In12Tl2Mg5Si5Sb4P20 in C2 by r2SCAN meta-GGA => V/N 25.3 Å³ per atom
AlGa2Ir2Fe in P4/nmm by r2SCAN meta-GGA => V/N 13.5 Å³ per atom
In2FeTi2 in I4/mmm by r2SCAN meta-GGA => E_form -0.10 eV/atom
Cs2N3Br in I4/mmm by r2SCAN+rVV10 => V/N 27.5 Å³ per atom
CdSiF6 in R-3 by HSE06 hybrid DFT => computed VBM–CBM gap 7.48 eV
V2TiO7 in Pa-3 by r2SCAN meta-GGA => position of the hole polaron level relative to the valence band edge 1.22 eV, self-trapped hole (STH) binding energy 0.46 eV
Hf3N4 in Pnma by r2SCAN meta-GGA => V/N 12.1 Å³ per atom [observed: Hf3N4 (I-43d): volume = 10.75 Å³/atom (diffraction)]
InCsSbTe in P-1 by r2SCAN+rVV10 => V/N 41.1 Å³ per atom